DFT results

Task: estimate the PET-MAD-S 1.6+D3(BJ) (machine-learned potential) result for alpha-CsPbI3 [Pm-3m] (at 4 GPa).
Answer: volume 42.5 Å3/atom
Experiment gives CsPbI3 (Pnma) at ambient pressure a volume of 47.46 Å³/atom (295 K, diffraction).